First-principles data

formula  space group  case  method  calculated bandgap energy [eV]  lab value
Al2 Ti1  -  film, in (001) orientation,, about 12 Å thick, with Pt for the outermost Al  PBE  0.0  -
Mg4 O7 Zn3  C2/m  (100) facet, 9.5 Å film  PBE  1.6  -
4H-SnS2  P63mc  -  HSEsol  1.9  band gap 2.22 eV (4-layer polytype, optical absorption)
Ag  -  film, in (001) orientation,, about 10 Å thick, with Ni for the outermost Ag  LDA  0.0  -
rocksalt RbF  Fm-3m  (001) facet, 11.5 Å film  HSE06  6.5  bulk RbF (NaCl structure, Fm-3m): band gap 10.3 eV
Al2 O3  R-3  (11-20) facet, 9.6 Å film  PBE0@PBE  6.2  bulk Al2 O3 (phase not stated): band gap 8.7 eV
Al2 Nb1 Ru3  P-3m1  (10-10) facet, 15.0 Å film  PBE  0.0  -
As3 Ga2 In1  Cmc21  (010) facet, 7.1 Å film  PBEsol  1.0  -
ordered CdS0.5Se0.5  P3m1  -  HSE06+D3(BJ)  1.7  -
rutile-type RuO2  -  (001) facet, 15.5 Å film  PBEsol  0.0  bulk RuO2 (P42/mnm): band gap 0 eV (a metal, no gap)
ordered Cs0.5Rb0.5NiCl3  P-6m2  -  r²SCAN+rVV10  2.2  -
B1 N1  -  isolated sheet  HSEsol  5.8  -
CdI2-type MgCl2  -  isolated sheet, 2 layers  PBE0@PBE  8.0  bulk MgCl2 (R-3m): band gap 9.2 eV
Mo1 S1 Se1  P-3m1  -  optB88-vdW  0.7  Mo1 S1 Se1 (Janus 1H monolayer, P3m1): optical gap 1.75 eV (monolayer, 77 K, photoluminescence)
beta-MoSi2  P6222  -  HSE06  0.6  -
1T-SnSSe  -  isolated sheet, 3 layers  HSE06  1.3  SnSSe (alloy, P-3m1): band gap 1.59 eV (nanostructure, diffuse reflectance)